Compound  Symmetry  System  Method  Remark  Calculated smallest direct gap [eV]  experiment
trigonal MgGeTeO6  P312  at the lattice parameters of CdGeTeO6  MN15  -  6.557  -
monoclinic C4Se6  P21/c  external pressure of 1 GPa  PBE0  -  2.423  -
monoclinic Pb6S5Se  C2/m  ε_[100] = -1.6%, uniaxial  M06-SX  -  0.900  -
trigonal Sr3Mg2Li2As4  P-3m1  -  r²SCAN+rVV10  -  1.847  -
Sr4SeTe3  Cmmm  -  BLYP+D3  -  2.158  -
tetragonal SrF2  P4/nmm  -  HSE06  -  8.760  -
Bi2S2Se  R3m  -  B1WC  -  1.018  -
cubic BeZn3Se4  P-43m  uniaxial strain ∥ [001]: +3%, transverse dimensions constant  PBEsol  -  1.670  -
beta-SnSe  -  uniaxial strain ∥ [001]: +2%, transverse dimensions constant  HSE06@PBE  -  0.759  unstrained SnSe (orthorhombic layered Pmcn, Pnma): smallest direct gap 1.05 eV (300 K, polarised white-light reflection/transmission)
B7N3P3As  Imm2  at 4 GPa  PBEsol  doubtful: the gap is so narrow that the bands may be crossed or inverted  0.108  -
CF4  C2/c  -  vdW-DF-C09  -  10.25  -
Hf2SSe3  -  nanosheet  HSE03  -  1.317  -
monoclinic SbNS2F6  C2/m  -  B3LYP  -  3.969  -
rhombohedral Al8As3Sb5  R3m  R3m site ordering, fraction of unlike pairs = 25%  HSE06  -  1.270  -
monoclinic PbCd3S4  Pm  biaxially strained by +1.5% in the (001) plane  r2SCAN  -  1.994  -
ZrSnSSe3  Cm  -0.8% biaxial strain in the (100) plane  HISS  doubtful  1.048  -